First-principles data

DFT-r2SCAN run on ordered Nb₀.₅Ta₀.₅TiO₄ [C222] finished: volume = 12.5 Å³ per atom
SevenNet-l3i5 (machine-learned potential) run on HoCoC [P42/mmc], at 5 GPa finished: volume = 14.4 Å³ per atom
DFT-HSE06 run on CaCo₂Sn₂ [I4/mmm] finished: volume = 19.6 Å³ per atom
PET-OMat-S (machine-learned potential) run on Y5Ti3N8 [R-3m], -0.8% uniaxial strain along [1-100] finished: volume = 12.5 Å³ per atom
DFT-PBEsol run on LaLiCu₂Ni₂ [P-3m1] finished: volume = 15.2 Å³ per atom
HISS run on AuZn [P2₁/m] finished: volume = 15.8 Å³ per atom [experimental value: AuZn (Pm-3m): volume 16.23 Å³/atom (diffraction)]
DFT-PBEsol run on Li₂HgSnS₂Te₂ [C2] finished: volume = 27.0 Å³ per atom
rVV10 run on OsF2I2 [Cmmm] finished: volume = 23.1 Å³ per atom
DFT-r2SCAN run on SrSnZr2O6 [R3] finished: volume = 15.9 Å³ per atom
AM05 run on cobalt digermanide [P4₂/mnm], +3% equibiaxial strain in (001) finished: volume = 16.7 Å³ per atom
vdW-DF run on MnPtCu₂ [P4/mmm], at 7.5 GPa finished: volume = 13.6 Å³ per atom
DFT-PBEsol run on AgMnInTe₃ [Cm], magnetic configuration: parallel finished: volume = 31.9 Å³ per atom
DFT-r2SCAN run on CoAg₂AuIn₂ [P-4m2] finished: volume = 18.5 Å³ per atom
EAM (force field) run on WMo₂ [P-1] finished: volume = 15.8 Å³ per atom
DFT-PBEsol run on V₃CP [Cmcm] finished: volume = 11.1 Å³ per atom
HISS run on Ni₂AgIn₄ [R-3m] finished: volume = 19.8 Å³ per atom
TM run on Pb₂TaO₄ [I4/mmm] finished: volume = 15.2 Å³ per atom
PET-OMat-S (machine-learned potential) run on ZrTi3B2 [Cm] finished: volume = 14.1 Å³ per atom
DFT-PBEsol run on Sr2ZrTiO6 [C2/m] finished: volume = 12.7 Å³ per atom
MACE-MPA-0 (machine-learned potential) run on Pb8Cd2SeS5Te4 [Cm] finished: volume = 29.6 Å³ per atom
MACE-MPA-0 (machine-learned potential) run on Au₂CdGeS₄ [Amm2] (remark: doubtful: it relaxed to a cell whose proportions differ from the given one's by over 8%) finished: volume = 23.5 Å³ per atom
DFT-r2SCAN run on Be₂Cd₃Se₃Te₂ [R3m] finished: volume = 26.3 Å³ per atom
DFT-PBEsol run on Pb₃Hg₅S₈ [P3m1] finished: volume = 28.4 Å³ per atom
PET-OMat-S (machine-learned potential) run on HfNb2WC3 [R3m], at 1.5 GPa finished: volume = 12.6 Å³ per atom